Computed values

formula	space group	case	experimental value	method	volume [Å³ per atom]
nitinol	P-6m2, no. 187	7.5 GPa	TiNi (P21/m) at ambient pressure: volume = 13.64 Å³/atom (diffraction)	PET-OMat-S (machine-learned potential)	13.0